Calculated properties

Cu3SbTe4 in #42, atomic ordering with I-4 symmetry by hybrid DFT (HSE06) -> computed band gap 0.00 eV
In4SiO8 in #12 by WC -> V/N 12.9 Å³ per atom
AuCl3 in #14, uniaxial [100] strain of -1% by HSE06+D3 -> computed min. direct gap 2.697 eV, energy difference ΔE with respect to the unstrained lattice 0.223 meV atom⁻¹, applied uniaxial stress (σ > 0 for tension) -0.118 GPa
VSe2 in #160 by r²SCAN+D3(BJ) -> N(E) within ~0.2 eV of EF 0.388 states/eV per atom, spin polarization near the Fermi level 17.88 %, largest local magnetic moment (spin contribution) 1.207 μB
UCuAs2 in #129, (001) biaxial strain, ε = +1.5% by hybrid DFT (HSE06) -> magnetic moment 0.54 Bohr magnetons per atom [measured: unstrained UCuAs2 (P4/nmm): saturation moment per atom 0.3175 μB (single crystal, magnetisation)]
B19 MoRh by v2-sregTM -> N(E) within ~0.2 eV of EF 0.808 states/eV per atom, mean Fermi velocity ⟨vF⟩ 5.024 10⁵ m/s
Gd2Cu2S5 in P42/m by PET-OMat-S (machine-learned potential) (remark: without LO-TO splitting) -> ω_max(Γ) 310 1/cm
Ti3Sn in #221, (110) biaxial strain, ε = +2.4% by DFT (r2SCAN) -> N(E) within ~0.2 eV of EF 1.277 states/eV per atom, mean Fermi velocity ⟨vF⟩ 1.816 10⁵ m/s, energy difference ΔE with respect to the unstrained lattice 15.73 meV atom⁻¹, average in-plane stress (tensile positive) 5.586 GPa
YbRu3B2 in P6/mmm by DFT (r2SCAN) (remark: doubtful: two programs disagree under PBEsol) -> N(E) within ~0.2 eV of EF 0.922 states/eV per atom
Y3Co in Cmcm, at 6 GPa by DFT (r2SCAN) -> V/N 23.7 Å³ per atom
FeSi2 in Fm-3m, +1% biaxial strain in the (111) plane by vdW-DF-cx -> N(E) within ~0.2 eV of EF 0.877 states/eV per atom, mean Fermi velocity ⟨vF⟩ 4.001 10⁵ m/s, energy difference ΔE with respect to the unstrained lattice 1.301 meV atom⁻¹, average in-plane stress (tensile positive) 2.012 GPa
CdCu7S5Se3 in #156 by SevenNet-0 (machine-learned potential) -> single-crystal elastic constant C44 11.78 GPa, polycrystalline Poisson's ratio ν (Hill average) 0.409, polycrystalline P-wave velocity 4.245 km s⁻¹, speed of sound (shear waves, polycrystal) 1.662 km s⁻¹, Debye temperature from elastic constants 207.6 K
Eu2BiSb2 in Immm, +1% uniaxial strain along [010] by DFT (PBEsol) -> unit cell dimension a 4.379 Å, b 7.756 Å, lattice parameter c 8.780 Å, ρ 8.424 g cm⁻³, mean distance to the closest neighbouring atom 3.196 Å, shortest Bi–X distance (X in the first shell) 3.193 Å
Ti3MoCu3 in #160 by DFT (PBEsol) -> N(E) within ~0.2 eV of EF 0.977 states/eV per atom
La6As2SbBi3 in #12, (010) biaxial strain, ε = -1% by DFT (r2SCAN) -> N(E) within ~0.4 eV of EF 0.139 states/eV per atom, energy difference ΔE with respect to the unstrained lattice 2.431 meV atom⁻¹, average in-plane stress (tensile positive) -1.141 GPa
La2InTe in #47 by SCAN+rVV10 -> V/N 34.5 Å³ per atom